| Crystal | Symmetry | Case | measured | Method | Result |
|---|---|---|---|---|---|
| Mg3BN3 | P4/mmm | ε_biax = -2% in the (001) plane | unstrained Mg3BN3 (P63/mmc): volume = 12.46 Å³/atom (diffraction) | PET-MAD-S 1.6 (machine-learned potential) | volume 10.3 Å³/atom |
| Na2ScAsS4 | P2/m | - | - | PBEsol | lowest optical phonon at the zone centre (negative if imaginary) 17.86 cm⁻¹; mean electronic relative permittivity 8.346; long-wavelength refractive index (mean over directions) 2.889 |